Calculated properties

Crystal  Space group  Case  experiment  Method  Remark  Result
TaIrSi  Pnma  neutral Ta-on-Ir antisite, 24-atom cell  -  DFT-PBEsol  -  density of states within about 0.4 eV of the Fermi energy 0.414 states/eV per atom
ordered Hf0.5Zr2.5Ru2  P4/mmm  -  -  DFT-HSE06  -  computed bandgap 0.0 eV
ZnNi3  I4/mmm  neutral Zn-site vacancy (VZn), supercell of 32 atoms  -  DFT-r2SCAN  -  average outward displacement of the defect's nearest neighbors -0.050 Å; greatest distance moved by any host atom 0.060 Å
Ta2BaAs2O11  R-3m  Ge substituting for As (GeAs), 25% Ge doping  -  r2SCAN+D3(BJ)  -  net magnetic moment of the simulation cell (spin only) 1 Bohr magnetons
(110) AlZn surface  P4/mmm  slab thickness = 9.9 Å  -  SOGGA  -  vacuum work function 4.5 eV
(100) Ga2IrTi5 surface  I4/mmm  slab thickness = 4.5 Å  -  MS1  -  vacuum work function 4.5 eV
Mg4YCu  Cmmm  Pb substituting for Mg (site 2 of 6), 1 in 32  -  DFT-PBEsol  -  density of states within about 0.4 eV of the Fermi energy 0.527 states/eV per atom
GeSiC3  Cm  neutral Ge vacancy (site 2 of 2), 50-atom cell, from the pure elements  -  DFT-HSE06  doubtful: it includes the strain energy of another functional's geometry  energy of formation 0.5 eV
Ir2Hf2La  I4/mmm  -  -  DFT-HSE06  -  density of states within about 0.4 eV of the Fermi energy 0.700 states/eV per atom
VTi3N2  Imma  -  -  DFT-PBEsol  -  density of states within about 0.4 eV of the Fermi energy 0.586 states/eV per atom; ΔE_mix vs. P42/mnm Ti2N and P42/mnm V2N -0.944 meV per atom
(010) TlThTe2Br surface  P21/m  slab thickness = 4.4 Å  -  DFT-PBEsol  -  VBM depth below vacuum 5.2 eV
TiZrHfS2Se4  P-1  -  -  rVV10  doubtful: the gap is so narrow that the bands may be crossed or inverted  computed bandgap 0.1 eV
PuGa2  Fd-3m  -  PuGa2 (P6/mmm): formation enthalpy -189.9 kJ/mol (solution calorimetry)  DFT (LDA)  doubtful: it includes the strain energy of another functional's geometry  E_f -0.5 eV/atom
YSi2  P6/mmm  Zn substituting for Si, 1 in 16  -  rVV10  -  density of states within about 0.4 eV of the Fermi energy 0.490 states/eV per atom
ordered Sn0.0625Ge0.0625Si0.875  P1  neutral Si-site vacancy (VSi) (site 11 of 14), 48-atom supercell, elemental reference states  -  AM05  doubtful: it includes the strain energy of another functional's geometry  energy of formation 3.1 eV
Al2Ga6N5As3  P1  neutral Al-site vacancy (VAl) (next to 2 N), supercell of 32 atoms  -  DFT (LDA)  -  density of states within about 0.4 eV of the Fermi energy 0.104 states/eV per atom
SnZnY  P63/mmc  Bi substituting for Sn (BiSn), 1-in-12 replacement  -  DFT-r2SCAN  -  density of states within about 0.4 eV of the Fermi energy 0.221 states/eV per atom
HfNbMo2N4  P3m1  -  -  DFT-PBEsol  -  density of states within about 0.4 eV of the Fermi energy 0.476 states/eV per atom
ZnCu2GeS2Te2  Fmm2  neutral Zn antisite on the Ge site (ZnGe), supercell of 32 atoms  -  WC  -  density of states within about 0.4 eV of the Fermi energy 0.273 states/eV per atom
Ga2In6Sr  P4/mmm  Pb substituting for Ga (PbGa), 1-in-8 replacement  -  r2SCAN-L  doubtful  density of states within about 0.4 eV of the Fermi energy 0.419 states/eV per atom
SrHSBr  P63mc  (11-20) surface, 9.3 Å film  -  DFT-r2SCAN  -  E_surf 0.3 J m⁻²
NbAu4  I4/m  (100) surface, 9.6 Å film  -  WC  -  computed bandgap 0.0 eV
RuSbP  Pmn21  -  -  MGGAC  -  reciprocal of the direction-averaged inverse hole effective mass 0.779 m₀
titanium disilicide  P3212  Mn substituting for Ti (MnTi), 1-in-9 replacement  -  MVS  -  density of states within about 0.4 eV of the Fermi energy 0.346 states/eV per atom